First-principles data

According to MACE-MPA-0 (machine-learned potential), D022 VPt3 (No. 139) has an average volume per atom of 15.0 Å³ per atom. Measurements on VPt3 (I4/mmm) find a volume of 14.36 Å³/atom (diffraction).

At the PET-OMat-S (machine-learned potential) level, Sr2H3Br (No. 164) shows an elastic tensor component C44 of 20.45 GPa, a ν (Hill average) of 0.250, a vL (polycrystal) of 4.017 km s⁻¹, a polycrystalline transverse sound velocity of 2.321 km s⁻¹ and a Debye temperature from elastic constants of 290.6 K.